Calculated properties

Co2Te (space group Cmcm) by PBEsol+DMFT => largest lasting moment of a d shell in the paramagnet 0.607 μB, largest instantaneous moment of a d shell 1.554 μB, mass enhancement of the quasiparticles 1.914
ScNb2O6 (space group P-1) by r²SCAN-L (remark: doubtful: it includes the strain energy of another functional's geometry) => energy relative to the P21/c order 7.145 meV/atom
GaLiSTe (space group P3m1) by DFT (LDA) => volume 21.5 Å³/atom
AuCu2Fe (space group R-3m) by PET-OMat-S (machine-learned potential) => shear modulus (Hill average) 33.51 GPa, Young's modulus (Hill average) 93.19 GPa, elastic constant C11 193.5 GPa, elastic constant C12 134.2 GPa, elastic constant C13 101.3 GPa, elastic constant C33 216.5 GPa
Mo2Zr3HfSi4 (space group Immm) by PET-OMat-S (machine-learned potential) => volume 17.1 Å³/atom
SnBa4Cl10 (space group I4/m) by hybrid DFT (HSE06) => electron effective mass 1.84 m_e
TaBiSr2O6 (space group Amm2), constrained to the Ba2BiTaO6 lattice by DFT (PBEsol) => electron effective mass 0.67 m_e
PtC2O4 (space group P21/c) by WC (remark: doubtful: it includes the strain energy of another functional's geometry) => formation energy -0.77 eV/atom
C6H15N3O7 (space group P21), at a pressure of 3 GPa by rVV10 (remark: without LO-TO splitting) => highest zone-center phonon 3361 cm-1
CuRbGe2 (space group P42/mmc) by LC-ωPBE => theoretical smallest direct gap 5.013 eV
RuV5Ge2 (space group P-4m2), uniaxial strain ∥ [100]: -0.8% by hybrid DFT (HSE06) => density of states within about 0.2 eV of the Fermi level 0.381 states/eV per atom, energy relative to the unstrained cell 0.902 meV/atom, uniaxial stress, positive in tension -2.807 GPa
Pb3SnS4 (space group Pm-3m) by DFT (LDA) => shear modulus (Hill average) 34.48 GPa, Young's modulus (Hill average) 88.07 GPa, elastic constant C11 167.0 GPa, elastic constant C12 15.33 GPa, elastic constant C44 19.04 GPa, Poisson's ratio (Hill average) 0.277
Pd5TaSi (space group P4/mmm) by hybrid DFT (HSE06) => lowest optical phonon at the zone centre (negative if imaginary) 101.3 cm⁻¹
C18H4I4N4S4 (space group P-1), at a pressure of 4 GPa by r²SCAN+rVV10 => volume 13.2 Å³/atom
Ga4Pd3Pt (space group R3) by DFT (r2SCAN) => density of states within about 0.2 eV of the Fermi level 0.233 states/eV per atom
Co5Ge (space group P-3m1), at a pressure of 10 GPa by PBEsol+DMFT => largest lasting moment of a d shell in the paramagnet 1.399 μB, largest instantaneous moment of a d shell 1.788 μB, mass enhancement of the quasiparticles 2.740
TiCdCu2SeS3 (space group P1) by DFT (PBEsol) => hole mass (harmonic mean over directions) 0.879 m_e
beta-SiC by DFT (r2SCAN) => volume 10.3 Å³/atom [expt.: volume 10.35 Å³/atom (diffraction)]
NiCoFe2B4 (space group Pm), Pm ordering by DFT (r2SCAN) => magnetic moment 0.27 μB/atom
H3PSe4 (space group Cm) by r²SCAN+D3(BJ) => density 3.212 g/cm³, mean distance to the nearest neighbour 1.658 Å, lattice constant c 5.579 Å, β of the conventional cell 120.6 °, mean distance from the Se site to its first shell of neighbours 1.658 Å
CTe2 (space group Pbcn) by rVV10 => theoretical band gap 0.55 eV
ZrBaN2 (space group P4/nmm), uniaxial strain ∥ [001]: +1.5% by r²SCAN+rVV10 => volume 18.2 Å³/atom
SnNa2BrI3 (space group I4mm) by hybrid DFT (HSE06) => volume 43.8 Å³/atom
Tl4C2Te5Se (space group C2) by DFT (r2SCAN) => electron effective mass 0.67 m_e